{"compound": "HfZrTiN3(010)", "space_group": "Imm2, orthorhombic", "system": "film 6.7 angstroms in thickness", "method": "DFT-PBE", "electronic density of states near the Fermi level (within about 0.2 eV) [states/eV per atom]": 0.363}
{"compound": "SnSiGe2", "space_group": "P-4m2, tetragonal", "method": "PW91", "electronic density of states near the Fermi level (within about 0.4 eV) [states/eV per atom]": 0.058, "mixing enthalpy with respect to F-43m SiGe and F-43m SnGe [meV per atom]": 45.85}
{"compound": "TaMoSe2Te2", "space_group": "P3m1, trigonal", "system": "Bi_Te defect (next to 3 Mo), doped with 25% bismuth and biaxially strained by +1.2% in the (0001) plane", "method": "rev-vdW-DF2", "remark": "doubtful", "electronic density of states near the Fermi level (within about 0.4 eV) [states/eV per atom]": 0.604}
{"compound": "TiNb2MoN4", "space_group": "P-6m2", "method": "DFT-r2SCAN", "electronic density of states near the Fermi level (within about 0.2 eV) [states/eV per atom]": 0.494}
{"compound": "Zn4SnSiO8", "space_group": "F-43m", "method": "DFT-r2SCAN", "ΔEf [eV/atom]": -1.9}
{"compound": "B19 WIr", "space_group": "Pmma", "system": "(100) surface, 8.9 Å film", "method": "DFT-r2SCAN", "⟨dNN⟩ [Å]": 2.632, "extent of the slab's atomic coordinates along the surface normal [Å]": 6.629, "minimum interatomic distance [Å]": 2.623}
{"compound": "shandite-type Co3Sn2S2", "system": "Bi_Sn defect (6-fold site), 1 of 8 replaced", "method": "MACE-MPA-0 (machine-learned potential)", "substitutional energy [eV]": 0.5}
{"compound": "LaAgSb2(100)", "space_group": "P4/nmm, tetragonal", "system": "film 8.8 angstroms in thickness", "method": "DFT-r2SCAN", "computed energy band gap [eV]": 0.0, "experiment": "bulk LaAgSb2 (P4/nmm): band gap 0 eV (a metal, no gap)"}
{"compound": "Ca2Mg4As3N", "space_group": "Cm, monoclinic", "method": "DFT-PBE", "remark": "doubtful", "average electronic part of the relative permittivity": 9.163, "orientationally averaged refractive index in the long-wavelength limit": 3.027}
{"compound": "hexagonal ZnTiO3(0001)", "system": "film 9.2 angstroms in thickness", "method": "PW91", "EA [eV]": 3.4}
{"compound": "LiCuO(110)", "space_group": "I4/mmm, tetragonal", "system": "film 6.0 angstroms in thickness", "method": "RPBE", "EA [eV]": 2.1}
{"compound": "RuCo5(001)", "space_group": "P2/m, monoclinic", "system": "film 12.4 angstroms in thickness", "method": "DFT-PBE", "magnetic moment [μB per atom]": 1.5}
{"compound": "BiFe2AlO6", "space_group": "R3, rhombohedral", "system": "Sn_Fe defect (site 1 of 2), 1 of 8 replaced", "method": "optB88-vdW", "remark": "doubtful: the moment doesn't fit the electron count, so bands are partly filled on this k-mesh", "total spin moment ms of the cell [μ_B]": 4.899, "maximum site-projected spin moment [μ_B]": 3.729}
{"compound": "GaAlPAs", "space_group": "Pmm2", "system": "neutral As interstitial, 32-atom cell", "method": "DFT-r2SCAN", "total spin moment ms of the cell [μ_B]": 0.998, "maximum site-projected spin moment [μ_B]": 0.175}
{"compound": "Ga2AlN3", "space_group": "P3m1, trigonal", "system": "C_N defect (site 1 of 6), dopant: C, 5.56%", "method": "DFT-PBEsol", "remark": "doubtful: the moment doesn't fit the electron count, so bands are partly filled on this k-mesh", "computed largest energy gap near the Fermi level [eV]": 1.804, "computed HOMO-LUMO energy gap ΔEHL [eV]": 0.000, "experiment": "Ga2AlN3 (alloy, P63mc): band gap 4.09 eV (film, photoluminescence peak)"}
{"compound": "Zr3Ta2C5(100)", "space_group": "R-3m, rhombohedral", "system": "film 11.2 angstroms in thickness", "method": "DFT-PBE", "electronic density of states near the Fermi level (within about 0.2 eV) [states/eV per atom]": 0.471}
{"compound": "CsPbBr2Cl", "space_group": "P4/mmm", "method": "PBE+D3(BJ)", "remark": "doubtful: the cell and its end members may not have kept one structure", "mixing enthalpy with respect to Pm-3m CsPbBr3 and Pm-3m CsPbCl3 [meV per atom]": 1.989}
{"compound": "K2PdC2", "space_group": "P-3m1", "system": "neutral Pd vacancy, 30-atom cell, from the pure elements", "method": "DFT-PBE", "remark": "doubtful: it includes the strain energy of another functional's geometry", "E_form [eV]": 1.6}
{"compound": "HfTiO4", "space_group": "C2/m, monoclinic", "method": "rSCAN", "computed smallest direct gap [eV]": 3.394}
{"compound": "RuNiSi4(100)", "space_group": "C2/m, monoclinic", "system": "film 18.8 angstroms in thickness", "method": "DFT (LDA)", "work function [eV]": 5.1}
{"compound": "Na2SO4-V(010)", "system": "film 7.3 angstroms in thickness", "method": "DFT-PBEsol", "E_vac − E_VBM [eV]": 6.3}
{"compound": "SrH2", "system": "(111) film, approx. thickness 10 Å, Cl instead of the outermost H", "method": "WC", "computed smallest direct gap [eV]": 3.210}
{"compound": "ZrSiC2", "space_group": "P63mc", "system": "(10-10) surface, 14.2 Å film", "method": "DFT (LDA)", "E_vac − E_VBM [eV]": 3.5}
{"compound": "γ-SnF2(001)", "space_group": "P4_12_12, tetragonal", "system": "film 10.2 angstroms in thickness", "method": "DFT (LDA)", "E_vac − E_VBM [eV]": 5.7}